First-principles data

- Rh13Al2 (P-1, #2): DFT (r2SCAN) crystal density 11.24 g/cm³, signed distance to the hull of all other phases (positive above) 53 meV atom⁻¹, crystal binding energy relative to isolated atoms 5.45 eV per atom, electronic DOS g(E_F) 1.00 per eV per atom
- NaNbSiO5 (P21/c, #14), gap: HSE06, wavelength: 193, period: 100, width: 30, height: 180: Meep, on r²SCAN with the gap of HSE06 extinction ratio of the wire grid at 193 nm 51.0 dB, optical transmission through the wire-grid polarizer (WGP) at 193 nm 21 %
- C49 titanium disilicide (Cmcm, #63): DFT (r2SCAN) cell volume per atom 14.2 Å³ per atom; vs experimental value: TiSi2 (Fddd): volume = 14.14 Å³/atom (diffraction)
- Mg3BiSb5 (I212121, #24), temperature: 900, bands: hse06, carriers: electrons, doping: 19: phonons at Γ and the response to a field (r²SCAN+rVV10) ε_s (AMSET input) 19.3, effective energy of the polar optical phonons 17 meV
- tantalum oxynitride (Pmn21, #31): DFT (r2SCAN) cell volume per atom 11.8 Å³ per atom; vs experimental value: TaON (P21/c): volume = 10.76 Å³/atom (diffraction)
- chalcopyrite-type CuPN2, temperature: 300: Boltzmann equation in the hybrid HSE06 average lattice thermal conductivity at 300 K from the Boltzmann transport equation (HSE06) 19.41 W/(m·K), κ_L along the lowest-κ_L direction (HSE06, 300 K) 18.4 W/(m·K), HSE06 Boltzmann-transport lattice thermal conductivity anisotropy (highest/lowest direction) at 300 K 1.17, mean relative phonon linewidth at 300 K (BTE, HSE06) 2.20 %, relative weight of the Wigner coherence term in κ_lat at 300 K (BTE with the HSE06 hybrid functional) 1.75 %
- chalcopyrite In0.5Ga0.5As, (110) slab: r²SCAN+rVV10 specific surface energy 0.76 J/m2
- Ti5V2O13 (P-1, #2): r²SCAN+U cell volume per atom 10.5 Å³ per atom